{"compound": "Cd2Hg3Zn3Se8", "space_group": "P3m1", "system": "lattice fixed to that of Cd2Hg3Zn3S8", "method": "B1WC", "calculated Eg (direct) [eV]": 0.908}
{"compound": "CsRbAl2S4", "space_group": "C2", "system": "-1% uniaxial strain along [010]", "method": "PBEsol", "calculated Eg (direct) [eV]": 3.348}
{"compound": "PbSnS2", "space_group": "P63mc", "system": "lattice fixed to that of CdSnS2", "method": "TASK", "calculated Eg (direct) [eV]": 0.583}
{"compound": "In3GaP3As", "space_group": "Amm2", "method": "LDA", "calculated Eg (direct) [eV]": 0.355}
{"compound": "SrWO4", "space_group": "Cmc21", "method": "r2SCANh", "calculated Eg (direct) [eV]": 3.693}
{"compound": "MgPb2S3", "space_group": "Immm", "method": "CAM-B3LYP", "calculated Eg (direct) [eV]": 4.387}
{"compound": "InGaS2", "space_group": "P3m1", "method": "HSE06+D3(BJ)", "calculated Eg (direct) [eV]": 1.937, "harmonic mean of the directional hole effective masses [m_0]": 0.376}
{"compound": "AgCaScF6", "space_group": "P3", "method": "DD-RSH-CAM", "calculated Eg (direct) [eV]": 8.847}
{"compound": "Rb2TlPO4", "space_group": "Imm2", "method": "evGW@r2SCAN", "calculated Eg (direct) [eV]": 6.553}
{"compound": "GeSi7", "space_group": "R3", "system": "lattice fixed to that of SnSi7", "method": "HSE06", "remark": "doubtful", "calculated Eg (direct) [eV]": 0.323}
{"compound": "ZrTiO4", "space_group": "I41md", "method": "TPSSh", "calculated Eg (direct) [eV]": 3.538, "experiment": "ZrTiO4 (alloy, Pbcn): band gap = 3.65 eV (diffuse reflectance at room temperature)"}
{"compound": "SrNbNO2", "space_group": "I4cm", "system": "+0.5% uniaxial strain parallel to [110]", "method": "r2SCAN0", "calculated Eg (direct) [eV]": 3.927, "strain energy [meV per atom]": 0.261, "longitudinal stress in uniaxial tension (+) or compression (−) [GPa]": 1.278, "experiment": "unstrained SrNbNO2 (perovskite, I4/mcm): band gap = 1.8 eV (powder, UV-vis diffuse reflectance spectroscopy)"}
{"compound": "AlP", "space_group": "P42/mnm", "system": "ε_biax = +3% in the (100) plane", "method": "GW (G0W0@PBE)", "calculated Eg (direct) [eV]": 2.158, "experiment": "unstrained AlP (zincblende, F-43m): smallest direct gap = 3.58 eV (300 K)"}
{"compound": "Al3NAs2", "space_group": "I-4m2", "system": "+1.5% strain along the [110] axis, no transverse cell relaxation", "method": "M06-SX", "calculated Eg (direct) [eV]": 1.196}
{"compound": "AgInTe2O8", "space_group": "C2/m", "system": "lattice fixed to that of AgInSe2O8", "method": "optB86b-vdW", "calculated Eg (direct) [eV]": 0.342}
{"compound": "ScSbO4", "space_group": "Cmmm", "method": "HSE06", "calculated Eg (direct) [eV]": 3.382}